Simulation summary

HfNb2CN2 (I4mm)
functional: HSE12s+SOC
computed VBM–CBM gap: 0.00 eV

BaCaOTe (P6_3mc)
functional: BEEF-vdW
computed VBM–CBM gap: 2.41 eV

CdGa4P4Se (R3m), strained +3.6% in shear between [1-100] and [11-20]
functional: HISS+SOC
computed VBM–CBM gap: 2.25 eV

BaCaZn2Si2 (P-3m1), on the lattice of BaCaZn2Ge2
functional: HSE06
computed VBM–CBM gap: 0.00 eV

YNi2Ga (P6_3/mmc)
functional: OFR2
computed VBM–CBM gap: 0.00 eV

In6PSb5 (C222), at 1 GPa
functional: HSE06
computed VBM–CBM gap: 0.46 eV

InGa6As4Sb3 (Cm)
functional: HSE06
computed VBM–CBM gap: 0.41 eV

RhNi2AgAl4 (P4/mmm)
functional: HSE06
computed VBM–CBM gap: 0.00 eV

NaBrF2 (P6_3/mmc), ε_[0001] = -1%, uniaxial
functional: DD-r2SCANH
computed VBM–CBM gap: 5.74 eV

Sc4GaAl3N8 (R3m)
functional: DD-r2SCANH
computed VBM–CBM gap: 1.37 eV

K2SrTa2O7 (I4/mmm), 3 GPa
functional: LDA
computed VBM–CBM gap: 1.98 eV
measured: K2SrTa2O7 (I4/mmm): optical gap 3.8 eV (roughly, at an unstated temperature, by diffuse reflectance, on a powder)

In2ZrTi (P4mm)
functional: PBEsol
computed VBM–CBM gap: 0.00 eV

Be3Hg2ZnSe6 (P3m1), lattice parameters set to Be3Hg2ZnS6 values
functional: HSE06
computed VBM–CBM gap: 1.01 eV

TiRhIr2Al8 (P4/mmm)
functional: PBEsol+DMFT
computed VBM–CBM gap: 0.00 eV

Ti4GaC2As (P-6m2)
functional: PBEsol
computed VBM–CBM gap: 0.00 eV

Sr2Sb2O2S3 (C2/m)
functional: GW (G₀W₀@r2SCAN)
computed VBM–CBM gap: 1.93 eV
measured: Sr2Sb2O2S3 (P21/c): band gap 2.44 eV (powder, diffuse reflectance)